According to PBE+D3, rock-salt AgCl [Fm-3m] has a hole mass (harmonic mean over directions) of 0.689 m_e.

At the WC level, delta2-MoN shows a density of states within about 0.2 eV of the Fermi level of 0.464 states/eV per atom and a mean Fermi velocity of 6.974 10⁵ m/s.

According to DFT (PBE), tetragonal calcium manganese fluoride (CaMnF4) [I4/mcm] ((001)-plane biaxial strain: -2.4%) has a lattice constant a of 5.328 Å, a lattice constant c of 10.94 Å, a density of 3.658 g/cm³, a mean distance to the nearest neighbour of 2.136 Å, a shortest distance from Mn to its first shell of neighbours of 2.093 Å and a longest distance from Mn to its first shell of neighbours of 2.093 Å.

At the revTPSS level, cubic magnesium palladium arsenide (Mg3Pd3As4) [P-43m] (at the lattice parameters of Mg3Cu3As4) shows a density of states within about 0.2 eV of the Fermi level of 0.480 states/eV per atom.

At the r2SCAN meta-GGA level, rhombohedral AsBrHgPb [R3m] (at the lattice parameters of CdHgAsBr) shows a density of states within about 0.2 eV of the Fermi level of 0.200 states/eV per atom and a mean Fermi velocity of 2.743 10⁵ m/s.

According to DFT (PBE), orthorhombic vanadium tungsten oxide (VWO5) [Pmn2_1] (FM) has an energy of formation of -2.2 eV per atom.

At the DFT (PBEsol) level, L10 NiFe [P4/mmm] (-2% biaxial strain in the (001) plane) shows a volume of 11 Å³ per atom. In experiments on unstrained NiFe (P4/mmm), the volume is 11.49 Å³/atom (diffraction).

According to DFT-LDA, tetragonal barium calcium hafnium oxide (BaCaHf2O6) [P4/mmm] has a volume of 14 Å³ per atom.

At the DFT (PBE) level, trigonal intermetallic WMoNi3Al7 [P312] shows a density of states within about 0.4 eV of the Fermi level of 0.595 states/eV per atom.

According to SevenNet-0 (machine-learned potential), simple cubic Se [Pm-3m] (at 4.5 GPa) has a shear modulus (Hill average) of 7.39 GPa, a Young's modulus (Hill average) of 21.66 GPa, an enthalpy relative to the C2/m structure of 15.18 meV/atom and a Poisson's ratio (Hill average) of 0.465. In the lab, Se (amorphous) at ambient pressure shows a shear modulus of 3.69 GPa (derived from measured elastic constants), a Young's modulus of 10 GPa and a Poisson's ratio of 0.33.

At the DFT (PBEsol) level, orthorhombic ordered Hf0.75Zr0.25 [Pmm2] shows a longest distance from Hf to its first shell of neighbours of 3.178 Å.

At the DFT (PBEsol) level, monoclinic indium silver oxide (In3Ag5O4) [Cm] shows a volume of 18 Å³ per atom.